{"formula": "cubic Hg6Mo", "sg": "Fm-3m", "xc": "PET-OMat-S (machine-learned potential)", "Voigt–Reuss–Hill shear modulus [GPa]": 26.65, "Hill Young's modulus EH [GPa]": 71.50, "elastic stiffness coefficient c11 [GPa]": 102.1, "elastic stiffness coefficient c12 [GPa]": 61.86, "elastic stiffness coefficient c44 [GPa]": 32.18}
{"formula": "rhombohedral Bi", "sg": "R-3m", "xc": "PBE", "Voigt–Reuss–Hill shear modulus [GPa]": 10.83, "Hill Young's modulus EH [GPa]": 28.97, "elastic stiffness coefficient c11 [GPa]": 66.01, "elastic stiffness coefficient c12 [GPa]": 24.78, "elastic stiffness coefficient c13 [GPa]": 20.01, "elastic stiffness coefficient c33 [GPa]": 29.64, "observed": "shear modulus 12.7 GPa, Young's modulus 31.7 GPa (in tension), C11 63.5 GPa (single crystal, 300 K), C12 24.7 GPa (single crystal, 301 K, adiabatic), C13 24.7 GPa (single crystal, 295 K), C33 37.9 GPa (α-As type)"}
{"formula": "BaPbZrNbO6", "sg": "Pmmm", "xc": "MACE-MPA-0 (machine-learned potential)", "Voigt–Reuss–Hill shear modulus [GPa]": 55.54, "Hill Young's modulus EH [GPa]": 148.9}
{"formula": "In4PAsSb2", "sg": "P3m1", "xc": "PBE", "Voigt–Reuss–Hill shear modulus [GPa]": 20.83, "Hill Young's modulus EH [GPa]": 53.81, "elastic stiffness coefficient c11 [GPa]": 71.49, "elastic stiffness coefficient c12 [GPa]": 32.32, "elastic stiffness coefficient c13 [GPa]": 23.06, "elastic stiffness coefficient c33 [GPa]": 87.04}
{"formula": "tetragonal CdO4Zn3", "sg": "P-4m2", "xc": "PET-OMat-S (machine-learned potential)", "Voigt–Reuss–Hill shear modulus [GPa]": 32.93, "Hill Young's modulus EH [GPa]": 90.36, "elastic stiffness coefficient c11 [GPa]": 177.8, "elastic stiffness coefficient c12 [GPa]": 66.16, "elastic stiffness coefficient c13 [GPa]": 107.2, "elastic stiffness coefficient c33 [GPa]": 143.2}
{"formula": "NaCl-type SSn", "xc": "PBE", "Voigt–Reuss–Hill shear modulus [GPa]": 31.50, "Hill Young's modulus EH [GPa]": 79.35, "elastic stiffness coefficient c11 [GPa]": 133.0, "elastic stiffness coefficient c12 [GPa]": 16.04, "elastic stiffness coefficient c44 [GPa]": 20.26, "Hill-averaged Poisson ratio": 0.260, "observed": "SSn (Pnma): shear modulus 14.5 GPa (ultrasonic pulse echo), Young's modulus 39.6 GPa (ultrasonic pulse echo), Poisson's ratio 0.251 (polycrystal, 97% dense, ultrasonic longitudinal and transverse speeds)"}
{"formula": "rhombohedral Cl6Cs2LiLu", "sg": "R-3m", "xc": "SevenNet-l3i5 (machine-learned potential)", "Voigt–Reuss–Hill shear modulus [GPa]": 7.61, "Hill Young's modulus EH [GPa]": 19.83, "elastic stiffness coefficient c11 [GPa]": 27.33, "elastic stiffness coefficient c12 [GPa]": 11.82, "elastic stiffness coefficient c13 [GPa]": 9.66, "elastic stiffness coefficient c33 [GPa]": 34.69}
{"formula": "cubic FeMn", "sg": "Pm-3m", "xc": "PET-OMat-S (machine-learned potential)", "Voigt–Reuss–Hill shear modulus [GPa]": 80.52, "Hill Young's modulus EH [GPa]": 215.4, "elastic stiffness coefficient c11 [GPa]": 275.4, "elastic stiffness coefficient c12 [GPa]": 193.4, "elastic stiffness coefficient c44 [GPa]": 126.3, "Hill-averaged Poisson ratio": 0.337}